crystal; space group; system; measured; functional; result
In2S2Te; No. 109; -; -; AK13; mean electron effective mass 0.59 m_e
BN2Sc; No. 160; -; -; MACE-MPA-0 (machine-learned potential); formation energy -0.77 eV/atom
zinc tin antimonide; No. 115; -; ZnSnSb2 (sphalerite, F-43m): density 5.67 g/cm³; r2SCAN meta-GGA; "density 5.628 g/cm³; mean distance to the nearest neighbour 2.691 Å; lattice constant a 4.486 Å; lattice constant c 6.271 Å; mean distance from the Sb site to its 4 nearest neighbours 2.740 Å"
zinc-blende beryllium selenide; -; +1% biaxial strain parallel to (001); unstrained BeSe (F-43m): electronic permittivity 6.1; DFT-LDA; "mean electronic relative permittivity 6.103; long-wavelength refractive index (mean over directions) 2.470; birefringence (extraordinary less ordinary index) -0.016"
tellurobismuthite (dibismuth tritelluride); -; pressurized to 4.5 GPa; "Bi2Te3 (R-3m): thermal conductivity 2 W/(m K) (single crystal, 2.3e+19 carriers per cm³, in the basal plane, 300 K, n-type); Bi2Te3 (R-3m) at ambient pressure: thermal conductivity 1.7 W/(m K) (300 K), thermal conductivity 0.7 W/(m K) (along c, 300 K, lattice part)"; PET-OMAD-S+D3(BJ) (machine-learned potential); "mean lattice thermal conductivity at 300 K 5.351 W/(m K); lattice thermal conductivity across the c axis at 300 K 4.679 W/(m K); lattice thermal conductivity along the c axis at 300 K 6.696 W/(m K); mean lattice thermal conductivity at 300 K with a single isotope of each element 5.408 W/(m K)"
Ca2LaTaO6; R-3; -; Ca2LaTaO6 (P21/c): static permittivity 23 (ceramic, at microwave frequency); r2SCAN meta-GGA; static dielectric constant 28.8
Sn3Sb2; P-3m1; -; Sn3Sb2 (phase not stated): band gap 0 eV (a metal, no gap); OFR2; computed band gap 0.00 eV
Cd3SeTe2; No. 156; -; -; r2SCAN meta-GGA; "lattice constant a 4.539 Å; lattice constant c 11.11 Å; density 5.624 g/cm³; mean distance to the nearest neighbour 2.746 Å"
LiNaO2; No. 187; -; -; r2SCAN meta-GGA; computed band gap 2.26 eV
GaNSr; No. 129; uniaxially strained by -3% along [100]; -; r2SCAN meta-GGA; "lattice constant c 7.766 Å; density 5.165 g/cm³; mean distance to the nearest neighbour 2.105 Å; shortest distance from N to its first shell of neighbours 1.841 Å; longest distance from N to its first shell of neighbours 1.841 Å; mean transverse strain 0.629 %"
Pt2SeS; Fmmm; -1.5% uniaxial strain along [100]; -; r2SCAN meta-GGA; volume 20.0 Å³/atom
AsIn6P3Sb2; No. 156; uniaxially strained by -1.5% along [1-100]; -; PET-OMat-S (machine-learned potential); volume 30.0 Å³/atom